Crystal & Space group & System & expt. & Theory & Result \\
\hline
VSe2 & P-3m1 & As substituting for Se, under +1.5% of biaxial strain in the (0001) plane, 1 in 16 & - & PBE+D3(BJ) & cell length a 3.342 Å; unit-cell parameter c 5.831 Å; ⟨d⟩ from the doped site to its 3 NNs 2.496 Å; relative change in volume per atom -1.420 % \\
stishovite (silica) & P4$_2$/mnm & - & a = 4.18, c = 2.668 Å (rutile type, single crystal, single-crystal XRD), density 4.289 g/cm³ (stishovite) & DFT-PBE & cell length a 4.234 Å; unit-cell parameter c 2.693 Å; density ρ 4.133 g/cm3; mean nearest-neighbor separation 1.775 Å; min. internuclear distance 1.775 Å \\
ZrTaC$_2$ & R-3m & substitutional Y impurity at the Zr site (YZr), on 1 of 7 sublattice sites & - & DFT-PBE & cell length a 3.244 Å; unit-cell parameter c 16.03 Å; ⟨d⟩ from the doped site to its 6 NNs 2.399 Å; relative change in volume per atom 1.265 % \\
silicon carbide & C2 & - & - & DFT-PBEsol & cell length a 4.255 Å; b 14.06 Å; unit-cell parameter c 2.890 Å \\
BC8 silicon & - & - & a = 6.636 Å (Si-III (BC8), metastable, recovered to ambient pressure), density 2.559 g/cm³ (Si-III (gamma), cubic, metastable, after pressure release) & DFT-PBEsol & cell length a 6.611 Å; density ρ 2.583 g/cm3; mean nearest-neighbor separation 2.343 Å; average distance d$_{avg}$ from Si to the 4 nearest atoms 2.367 Å \\
scandium aluminate & R3c & - & - & DFT-PBEsol & cell length a 5.070 Å; unit-cell parameter c 13.14 Å \\
cobalt distannide & I4/mcm & - & a = 6.361, c = 5.45 Å (tetragonal) & DFT-PBE & cell length a 6.377 Å; unit-cell parameter c 5.485 Å; density ρ 8.824 g/cm3; mean nearest-neighbor separation 2.744 Å; min. internuclear distance 2.743 Å \\
sulvanite-type copper niobium selenide & - & - & a = 5.638 Å (X-ray diffraction) & DFT-PBE & cell length a 5.732 Å \\
hafnium titanate & C2/m & - & - & DFT-PBEsol & cell length a 12.64 Å; b 3.863 Å; unit-cell parameter c 6.738 Å \\
Y$_2$ScAlN$_4$ & R3m & - & - & DFT (r2SCAN) & cell length a 3.267 Å; unit-cell parameter c 31.76 Å \\
MgZnO2 & R-3m & Ga substituting for Zn, 1 in 8 & - & DFT (r2SCAN) & cell length a 3.011 Å; unit-cell parameter c 29.50 Å; ⟨d⟩ from the doped site to its 6 NNs 2.070 Å; relative change in volume per atom 1.526 % \\
RhAl3 & Pm-3m & Au substituting for Rh, 1 in 8 & - & DFT-PBEsol & cell length a 3.862 Å; ⟨d⟩ from the doped site to its 12 NNs 2.780 Å; relative change in volume per atom 1.502 % \\